Computed values

CoAgAl₂ (110) [P4mm], 4.5-Å-thick slab; GGA-PBEsol; density of states within about 0.2 eV of the Fermi level 0.821 states/eV per atom; largest spin moment on one atom 0.000 μB
CuInGeS4 [I-4], neutral Cu-on-Ge antisite, 35-atom cell; GGA-PBE; calculated gap between filled and empty levels 0.000 eV
B19 TiPt [Pmma]; DFT-LDA (remark: doubtful: it includes the strain energy of another functional's geometry); formation energy -0.94 eV per atom
beta-indium monoselenide [P6₃/mmc], sheet, 1-layer; PBE+D3(BJ); electron affinity 4.37 eV; vs experiment: InSe (layered, R3m): electron affinity = 4.45 eV (few layers)
AlBP₂ [C2/m], sulfur dopant on a phosphorus site (S_P) (next to 1 Al, 2 B and 1 P), 1 of 24 replaced; rVV10; lattice constant a 12.05 Å; lattice constant b 3.476 Å; lattice constant c 6.239 Å; mean distance from the doped site to its 4 nearest neighbours 2.315 Å; change in volume per atom 0.372 %
ScTaO₄ (scandium tantalate) [P2₁]; GGA-PBEsol (remark: doubtful); hole mass (harmonic mean over directions) 3.362 m_e
SnSb2Se2Te2 [R3m]; PET-OMat-S+D3(BJ) (machine-learned potential); lowest optical phonon at the zone centre (negative if imaginary) 32.45 cm⁻¹
marcasite-type RuSb2 [Pnnm], neutral Sb vacancy, 24-atom cell, Sb-rich; r²SCAN; formation energy 3.29 eV
awaruite (Ni₃Fe); DFT-LDA; density of states within about 0.2 eV of the Fermi level 0.768 states/eV per atom; spin polarisation near the Fermi level -58.40 %; largest spin moment on one atom 2.736 μB; vs experiment: ordered moment = 2.97 μB (for Fe, neutron diffraction)
Sr₂CuO₂Br₂ [I4/mmm]; PBE+D3(BJ); lattice constant a 3.991 Å; lattice constant c 17.11 Å; vs experiment: a = 3.991, c = 17.136 Å (single crystal, single-crystal X-ray diffraction)
wurtzite LiBr [P63mc]; r²SCAN; lattice constant a 4.141 Å; lattice constant c 6.673 Å
ordered AlP₀.₅As₀.₅ [R3m], neutral aluminum monovacancy (V_Al) (next to 1 As and 3 P), -1% biaxial strain in the (0001) plane (cubic {111}), 28-atom supercell, referenced to the pure elements; GGA-PBE (remark: doubtful: it includes the strain energy of another functional's geometry); formation energy 4.69 eV
Nb3Au [Pm-3n]; DFT-LDA; formation energy -0.15 eV per atom
SnSi2Ge3 [P3m1], neutral Ge vacancy (next to 4 Si), 24-atom cell; optB88-vdW; density of states within about 0.4 eV of the Fermi level 0.225 states/eV per atom
HfO₂ (hafnia) [P4₂/nmc], (100) surface plane, 8.9-Å-thick slab; DFT-LDA; surface energy 1.82 J/m²
Hf₆CN₅ (100) [C2/m], 6.8-Å-thick slab; GGA-PBEsol; density of states within about 0.2 eV of the Fermi level 0.292 states/eV per atom
BaSrCuO₃ (010) [Imm2], 8.0-Å-thick slab; GGA-PBE; ionization energy 2.92 eV
MgTa₂O₆ (magnesium tantalate) [P4₂/mnm], neutral oxygen monovacancy (V_O) (site 2 of 2), 36-atom host supercell; GGA-PBEsol; mean outward shift of the defect site's first shell of neighbours -0.005 Å; largest shift of a host atom 0.049 Å
In₂AlSbAs₂ [I-4m2], -3% biaxial strain in the (001) plane, indexed on the ordered cell; HSE; calculated widest gap near the Fermi level 0.708 eV; calculated gap between filled and empty levels 0.708 eV
ordered BiSbS₁.₅Se₁.₅ [Cm]; PET-OMAD-S+D3(BJ) (machine-learned potential); formation energy -0.35 eV per atom
InBi (indium bismuthide) [F-43m], (110) surface plane, 7.1-Å-thick slab; GGA-PBEsol; mean distance to the nearest neighbour 2.904 Å; distance between the film's outermost nuclei 5.313 Å; shortest distance between two atoms 2.902 Å
ZrW2 [Fd-3m]; revPBE; density of states within about 0.4 eV of the Fermi level 0.489 states/eV per atom
ordered In₀.₅Ga₀.₅Te [P-6m2]; PBE0; calculated widest gap near the Fermi level 1.493 eV; calculated gap between filled and empty levels 1.493 eV
TiGeSi [F222]; GGA-PBE; volume 15.1 Å³ per atom
AgAu2 [Immm], (010) surface, 6.1 Å film; GGA-PBEsol; surface energy 1.17 J/m²
fcc lanthanum trihydride (110), 5.9-Å-thick slab; GGA-PBE; ionization energy 2.66 eV
NiSnO₂Cl₂ [Pmm2]; rev-vdW-DF2; volume 17.2 Å³ per atom
Ag₄In₇Bi [Amm2], cadmium dopant on an indium site (Cd_In) (site 2 of 5), 3.57% Cd substitution; r²SCAN (remark: doubtful); density of states within about 0.4 eV of the Fermi level 0.333 states/eV per atom
cubic cadmium sulphide (110) [F-43m], 6.2-Å-thick slab; PBE+D3; ionization energy 5.92 eV; vs experiment: CdS (phase not stated): ionisation energy = 6.7 eV (single crystal, (110) face, 1x1 surface)
ordered Al₀.₆In₀.₄P₀.₆Sb₀.₄ [Cm]; GGA-PBE; energy of mixing from In5P3Sb2 and Al5P3Sb2 in the Cm structure 18.00 meV/atom
HfTiTe4 [P-3m1], neutral H interstitial, 24-atom cell; r2SCAN+rVV10; density of states within about 0.4 eV of the Fermi level 0.340 states/eV per atom
rhombohedral bismuth (11-20) [R-3m], 9.2-Å-thick slab; GGA-PBE; work function 4.07 eV; vs experiment: Bi (R-3m): work function = 4.4 eV (average of many determinations)